Computed values

copper indium selenide in P-4m2, -3% biaxial strain in the (001) plane by DFT (PBEsol) (remark: without LO-TO splitting) → highest-frequency Γ mode without LO–TO splitting 219 cm⁻¹ [observed: unstrained CuInSe2 (I-42d): highest zone-centre phonon = 212 cm⁻¹ (unpolarised far-infrared reflectivity)]
Sr3PtO4 in I4/mmm, on the lattice of Ba3PtO4 by MACE-MPA-0 (machine-learned potential) (remark: without LO-TO splitting) → highest-frequency Γ mode without LO–TO splitting 481 cm⁻¹
SrPb4Se2S3 in Immm by r2SCAN meta-GGA (remark: without LO-TO splitting) → highest-frequency Γ mode without LO–TO splitting 225 cm⁻¹
SrPdZn3 in I4mm by PET-OMat-S (machine-learned potential) (remark: without LO-TO splitting) → highest-frequency Γ mode without LO–TO splitting 176 cm⁻¹